First-principles data

HSE03 run on HfZrO₄ (HZO) [P2₁/c] finished: calculated smallest direct gap = 5.122 eV
SCAN run on RuNiAl₂ [P4/mmm] finished: density of states within about 0.4 eV of the Fermi level = 0.346 states/eV per atom
SevenNet-l3i5 (machine-learned potential) run on GeSi₃ [R3m] finished: volume = 21.2 Å³ per atom
HSE06@PBE run on Mg₆S₃Te₂Se [P31m] finished: calculated smallest direct gap = 2.734 eV
DFT-PBEsol run on CuInO₂ (copper indium oxide) [P3m1], (112̄0) facet, 5.2 Å film finished: density of states within about 0.2 eV of the Fermi level = 0.601 states/eV per atom
DFT-PBE run on InGaAl₂Se₆ [R3] finished: energy of mixing from InAlSe3 and GaAlSe3 in the R3c structure = 2.818 meV/atom
DFT-r2SCAN run on LiCaP [P6̄2m] finished: calculated band gap = 1.74 eV
r²SCAN+rVV10 run on NaFeF₃ (sodium iron trifluoride) [Cmcm], (110) facet, 6.0 Å film (remark: doubtful: differences from other cells or methods may come from unequal k-meshes, smearings or other settings) finished: largest spin moment on one atom = 3.369 μB
PET-OMat-S (machine-learned potential) run on P2-sodium cobalt oxide finished: volume = 9.6 Å³ per atom
DFT-PBE run on AgAl₃, thin film exposing the (100) face, about 10 Å thick ({111} on the underlying cubic axes), with In for the outermost Al (remark: doubtful) finished: density of states within about 0.2 eV of the Fermi level = 0.414 states/eV per atom
HSE06@PBE run on AgTlTe(010) surface [Pnma], 4.8 Å film finished: electron affinity = 3.15 eV
MACE-MPA-0 (machine-learned potential) run on GaAlO₃ [R3̄], Sn-for-Ga substitution, 1 in 8 finished: substitution energy = 1.68 eV
RPBE run on ScTaRuFe(110) surface [P4mm], 8.7 Å film finished: work function = 4.16 eV
DFT-PBEsol run on WGeSi(100) surface [I4mm], 4.9 Å film finished: mean distance to the nearest neighbour = 2.511 Å, distance between the film's outermost nuclei = 3.571 Å, shortest distance between two atoms = 2.413 Å
DFT (LDA) run on Sc₃InAlN₅ [I4mm] finished: energy of formation = -1.62 eV per atom
SCAN run on TiTaWN3 [P3m1], C substituting for N (next to 3 Ta and 3 W), 1 in 12 (remark: doubtful: it includes the strain energy of another functional's geometry) finished: substitution energy = 0.67 eV
PET-OMat-S (machine-learned potential) run on AlB3P2Sb2 [Pm] finished: volume = 17.0 Å³ per atom
DFT-PBEsol run on ilmenite-type cobalt(II) titanate(0001) surface, 4.6 Å film finished: calculated band gap = 0.00 eV [measured: bulk CoTiO3 (R-3): band gap = 2.36 eV (powder, UV-vis absorption)]
r²SCAN+rVV10+SOC run on InGaPSb [P3m1], Pb substituting for Ga, under +2% of biaxial strain in the (0001) plane (on the ordered crystal's own axes), 1 in 9 finished: density of states within about 0.4 eV of the Fermi level = 0.166 states/eV per atom
PW91 run on Ru₂PAs(010) surface [Pmn2₁], 11.2 Å film finished: work function = 4.62 eV
EAM (force field) run on FeCu [P4/mmm], (110) surface, 5.2 Å film finished: surface energy = 1.53 J/m²
DFT (LDA) run on WMoS4 [Cm], sheet, 1 layer finished: ionization potential = 6.09 eV
MACE-MPA-0 (machine-learned potential) run on CuAlHf₂O₆ [R3] finished: energy of formation = -2.91 eV per atom
DFT-PBEsol run on MgCd₂ZnCo₂O₆ [Cm] finished: density of states within about 0.4 eV of the Fermi level = 0.345 states/eV per atom, spin polarisation near the Fermi level = -86.96 %, largest spin moment on one atom = 2.562 μB
SevenNet-0 (machine-learned potential) run on θ-aluminum oxide(110) surface [C2/m], 11.4 Å film finished: surface energy = 1.80 J/m² [measured: Al2O3 (phase not stated): mean surface energy = 0.905 J/m² (face)]
MACE-MPA-0 (machine-learned potential) run on NaGaSiGeO₆ [C2] finished: energy of formation = -2.26 eV per atom
DFT-r2SCAN run on CoNiSi₄ [Pmmn] finished: volume = 12.6 Å³ per atom
DFT-PBEsol run on Pb₂ZrTiO₆ (PZT 50/50) [P4mm], N-for-O substitution (next to 1 Ti), 8.33% N finished: lattice constant a = 5.633 Å, lattice constant c = 4.264 Å, mean distance from the doped site to its nearest neighbour = 1.879 Å, change in volume per atom = -0.021 %
HSE06@PBE run on HfSnS₄ [Imma] finished: calculated band gap = 1.08 eV
DFT-PBEsol run on SiGeO₄ [F4̄3m] finished: volume = 18.9 Å³ per atom
optB86b-vdW run on TaSiCSn [Pmm2], Al substituting for Ta, 25% Al finished: density of states within about 0.4 eV of the Fermi level = 0.408 states/eV per atom
DFT-PBEsol run on LuGaO₃ [C2/m] finished: shortest distance between two atoms = 1.827 Å